Crystal  Space group  Case  Functional  Remark  Result  measured
AuLa2Pt  Amm2  -  DFT (PBEsol)  -  ΔHf -0.9 eV atom⁻¹  -
HfTaTe4  P2/m  2D sheet, thickness 1 layer  DFT (LDA)  -  work function Φ 4.7 eV  -
zinc-blende InSb  F-43m  (110) surface, 9.1 Å film  DFT (r2SCAN)  -  specific surface energy 0.4 J/m²  -
lithium hexafluoroferrate  P-31m  O_F defect, x_O = 16.7%  DFT (PBE)  doubtful  calculated largest eigenvalue gap in the neighborhood of the Fermi level 1.290 eV  -
ScGaN2  R-3m  Ge substituting for Ga, 1 in 7  DFT (PBE)  doubtful  net spin magnetic moment per cell 0.321 Bohr magnetons; highest spin moment of any atom 0.033 Bohr magnetons  -
rhombohedral molybdenum disulfide  -  2D sheet, number of layers: 5  PBE0@PBE  doubtful  ionisation energy 5.8 eV  MoS2 (2H monolayer, P63/mmc): ionisation energy 6.02 eV (monolayer, UPS)
(100)-oriented NiSi2Ti surface  Pmn2_1  5.7-Å-thick slab  DFT (LDA)  -  density of states within about 0.2 eV of the Fermi energy 0.712 states/eV per atom  -
lucabindiite (As4ClKO6)  -  Si_As defect, 1 in every 12 substituted  DFT (PBE)  -  calculated largest eigenvalue gap in the neighborhood of the Fermi level 1.559 eV; calculated HOMO-LUMO energy gap ΔEHL 1.559 eV  -